DFT results

orthorhombic YAlC [No. 63] / isotropic Eliashberg theory in r²SCAN / superconducting Tc within the isotropic approximation to Eliashberg theory 0.0 K
orthorhombic scandium digermanide [No. 63] / isotropic Eliashberg theory in r²SCAN / superconducting Tc within the isotropic approximation to Eliashberg theory 1.3 K [experimental value: superconducting temperature 1.3 K]